Calculated properties

Within r2SCAN, Mo3BN5 (P1, no. 1) is found to have a maximum on-site magnetic moment of 0.62 Bohr magnetons, a magnetization of 0.01 T and a spin polarization ratio at the Fermi energy (absolute value) of 8 %.
Co2RhGa2 (I4/mmm, no. 139) was studied in r2SCAN+rVV10, where its volume per atom equals 12.4 Å3/atom.
Sr2CrOsO6 (R-3) was studied in r2SCAN+U, where its density ρ equals 7.16 g/cc and its energy above the convex hull of competing phases equals -71 meV atom⁻¹.
Within r2SCAN+U, Cu3WO6 (R-3, no. 148) is found to have a formation energy of -1.27 eV per atom.
Within r2SCAN+rVV10, InSe (indium monoselenide) (I4/m, no. 87) is found to have a total magnetic moment per atom of 0.00 μB per atom.
RuPtP4 (P21, no. 4) was studied in HSE06, where its theoretical lowest direct bandgap equals 1.52 eV and its theoretical band gap including spin-orbit coupling equals 1.02 eV.
Within spin-polarised G₀W₀@HSE06, KMoO2 (R-3m, no. 166) (start: HSE06) is found to have a height of the lowest empty d state above the conduction band bottom from one-shot GW on top of HSE06 of 0.00 eV.
Within HSE06, MgBe6C2N2 (R-3m) is found to have a theoretical lowest direct bandgap of 5.05 eV.
Within r2SCAN, AlSb (aluminum antimonide) is found to have a volume per atom of 29.5 Å3/atom. Experiment gives it a volume of 28.86 Å³/atom (diffraction).
Within r2SCAN, Rh2BeAl (P4/mmm, no. 123) is found to have a compression modulus of 221 GPa.
Within r2SCAN+rVV10, ScHf3N5 (P-1, no. 2) is found to have a formation energy of -2.01 eV per atom.
BaV2Sb2 (Pmm2, no. 25) was studied in PET-OMat, harmonic, on a structure that the potential relaxed and DFT didn't, where its lowest zone-center optical phonon frequency (MLIP, imaginary shown as negative) equals 2 cm^-1, its highest Γ-point phonon frequency without LO-TO splitting (machine-learning potential) equals 282 cm^-1, its lowest phonon frequency at cell-doubling wavevectors from a machine-learning potential (negative if imaginary) equals -29 cm^-1, its largest imaginary phonon frequency from a machine-learning potential (given as negative, 0 if none) equals -29 cm^-1 and its highest phonon frequency from a machine-learned interatomic potential equals 293 cm^-1.
Within r2SCAN+U, Rb3Li4TlCo6W4O22 (P1, no. 1) is found to have a shear modulus μ of 15 GPa and a Young's modulus E of 40 GPa.
Fr3ScF6 (Fm-3m, no. 225) was studied in HSE06, where its theoretical lowest direct bandgap equals 7.68 eV.
Within r2SCAN, K2Co2O5 (Cmcm, no. 63) is found to have a volume per atom of 18.9 Å3/atom.
Within r2SCAN+U, Ta2VO6 (P42/mnm) is found to have a stabilization energy of the best altermagnetic state over the best non-altermagnetic state of -6.8 meV per magnetic atom.
Within r2SCAN, the (01-12) surface of SrMg2Sb2 (P-3m1) is found to have a surface energy of 0.62 J/m².
Within r2SCAN, Y8Si (P-3m1) is found to have a formation energy of -0.09 eV per atom.
Ba2CuZrN3 (P4/mmm) was studied in r2SCAN (remark: the magnetic order is undecided), where its total magnetic moment per atom equals 0.02 μB per atom.
Within r2SCAN, MgVO2 (I41/amd, no. 141) is found to have a volume per atom of 9.6 Å3/atom.
Within r2SCAN, W2Ge (P4/nmm, no. 129) is found to have a theoretical electronic band gap of 0.00 eV.
AgAuSe2 (P42/mmc, no. 131) was studied in r2SCAN, where its volume per atom equals 25.3 Å3/atom.
Na4Mn2Sc3RhS10 (P3m1) was studied in r2SCAN, where its total magnetic moment per atom equals 0.00 μB per atom.
Within r2SCAN+rVV10, Mn2HfTe4 (P2/m, no. 10) is found to have a density ρ of 7.03 g/cc, an energy above the convex hull of competing phases of 46 meV atom⁻¹ and an E_coh of 4.07 eV per atom.